Computed values

When tetragonal Co3Ag in No. 139 is calculated with PBE, the magnetic moment is 1.30 μ_B/atom.
We ran PW91 on the trigonal ordered Cd0.5Zn0.5Se (11-20) surface in No. 156 (8.3 Å film) and found that its computed E_g is 1.81 eV. As measured, bulk Cd0.5Zn0.5Se (alloy, F-43m) has a band gap of 2.1 eV (experimental value quoted from Adachi's 2009 compilation).
When MgHgZn2Te4 in P-4m2 is calculated with PBE, the unit cell dimension a is 4.503 Å and the lattice constant c is 12.83 Å.
When substitutional Sb on the Pb site (Sb_Pb) in a sheet of PbSn3O4 (1 in 4) is calculated with HSE06, the computed widest DOS gap near the Fermi level E_F is 3.312 eV, the computed E_LUMO − E_HOMO is 0.211 eV and the maximum local spin moment is 0.053 μB.
We ran PBEsol on the hexagonal CsCaBr3 (10-10) surface in No. 194 (13.4 Å film) and found that its CBM depth below vacuum is 1.86 eV.
We ran PBE on the trigonal MnFeTe2 (11-20) surface in No. 164 (6.2 Å film) (remark: doubtful) and found that its magnetic moment is 1.44 μ_B/atom.
We ran PBEsol on RuCuAl2 in P4/mmm and found that its volume per atom is 13.1 Å3/atom.
We ran SevenNet-0 (machine-learned potential) on the trigonal KAlMo2O8 (10-10) surface in No. 164 (4.9 Å film) and found that its surface formation energy is 1.73 J/m2.
When neutral antisite Se on the W sublattice (Se_W) in trigonal WMoS2Se2 in No. 156 (24-atom cell) is calculated with PBE+D3(BJ), the average outward breathing displacement of the defect's nearest neighbours is 0.074 Å and the largest host-atom relaxation distance is 0.142 Å.
We ran r2SCAN on Sn2SiGeO8 in Immm and found that its electron effective mass is 0.26 m0.
We ran PBEsol on substitutional Mn on the W site (Mn_W) (next to 2 C and 4 N) in monoclinic Nb2W2CN3 in No. 6 (1 in 6) and found that its substitutional energy is 0.43 eV.
We ran PBE on Ge9Si7 in P3m1 and found that its unit cell dimension a is 3.972 Å and its lattice constant c is 26.08 Å.
When ScAsSe2Te in R3m is calculated with optB88-vdW, the computed E_g is 0.64 eV.
We ran PBEsol on rhombohedral In4GaPAs4 in No. 160 and found that its E_f is -0.21 eV per atom.
We ran PBE on Ga3N2P in P3m1 and found that its D(E) averaged from about 0.4 eV below to about 0.4 eV above E_F is 0.065 states/eV per atom.
When substitutional C on the N site (C_N) (next to 3 Nb and 3 Ta) in monoclinic TaNb2N3 in No. 8 (1 in 18) is calculated with PBEsol, the unit cell dimension a is 7.653 Å, the unit-cell edge length b is 2.936 Å, the lattice constant c is 5.834 Å, the average distance from the dopant site to its 6 nearest neighbors is 2.217 Å and the relative change in volume per atom is 0.227 %.
When a free-standing 2D crystal of WTiTeSe3 is calculated with r2SCAN (remark: doubtful: it includes the strain energy of another functional's geometry), the E_f is -0.69 eV per atom.
We ran HSEsol on trigonal Te in P3121 and found that its computed lowest direct bandgap is 0.586 eV. Measurements on it find a band gap of 0.33 eV (298 K).
We ran r2SCAN on the tetragonal PdAu2 (001) surface in No. 139 (12.1 Å film) and found that its surface formation energy is 1.15 J/m2.
When zinc-blende CuCl is calculated with HSEsol, the computed lowest direct bandgap is 2.221 eV. In the lab, it shows a band gap of 3.3 eV (at the zone centre).
We ran PBEsol on the monoclinic Rh3Te4 (001) surface in No. 12 (11.8 Å film) and found that its work function φ is 4.76 eV.
When the (110) surface of AlSb in F-43m (13.2 Å film) is calculated with r2SCAN, the computed E_g is 0.95 eV. Measurements on bulk AlSb (zincblende, F-43m) find a band gap of 1.6 eV (0 K).
We ran PBE on neutral H at an interstitial site (H_i) in monoclinic ordered Ge0.8125Si0.1875 in No. 8 (32-atom cell) and found that its computed E_LUMO − E_HOMO is 0.000 eV.
We ran rVV10 on neutral antisite W on the Se sublattice (W_Se) (site 2 of 5) in monoclinic ordered WSe1.25Te0.75 in No. 6 (24-atom cell) (remark: doubtful) and found that its net μ_spin per cell is 0.408 μB and its maximum local spin moment is 0.107 μB.
We ran PBE on the monoclinic TaMoGe2Si2 (100) surface in No. 12 (16.3 Å film) (remark: doubtful: it includes the strain energy of another functional's geometry) and found that its surface formation energy is 1.70 J/m2.
When the hexagonal PtVSi (10-10) surface in No. 194 (10.9 Å film) is calculated with PBEsol, the average nearest-neighbor distance is 2.417 Å, the extent of the slab's atomic coordinates along the surface normal is 9.696 Å and the shortest interatomic distance is 2.324 Å.
We ran PBEsol on monoclinic SnGeSiN4 in No. 9 (remark: doubtful) and found that its reciprocal of the direction-averaged inverse hole effective mass is 1.403 m0.
We ran PBE on the rhombohedral ordered Zr0.5Ti0.5C (11-20) surface in No. 166 (9.6 Å film) and found that its D(E) averaged from about 0.2 eV below to about 0.2 eV above E_F is 0.366 states/eV per atom.
We ran PBEsol on monoclinic ordered Zr0.5Ti0.5O2 in No. 11 and found that its volume per atom is 18.6 Å3/atom.
When the (110) surface of zinc-blende AlAs in F-43m (6.0 Å film) is calculated with HSEsol, the computed E_g is 0.94 eV. In the lab, bulk AlAs (zincblende, F-43m) shows a band gap of 2.13 eV (300 K).
When trigonal VMoN2 in No. 156 is calculated with PBEsol, the E_f is -0.99 eV per atom.
When the monoclinic ordered NiGe0.5Si0.5 (100) surface in No. 4 (9.2 Å film) is calculated with MACE-MPA-0 (machine-learned potential), the surface formation energy is 0.72 J/m2.